First-principles data

r²SCAN run on tetragonal BiCuBaAs (space group #139) finished: atomic volume = 27.8 Å3/atom
r²SCAN run on monoclinic IrCa4N3 (space group #11) finished: atomic volume = 18.1 Å3/atom
r²SCAN run on brannerite-type CdV2O6 (space group C2/m) finished: atomic volume = 11.9 Å3/atom; vs expt.: volume = 12.01 Å³/atom (diffraction)
r²SCAN run on orthorhombic AuSr2Si3 (space group #69) finished: atomic volume = 23.6 Å3/atom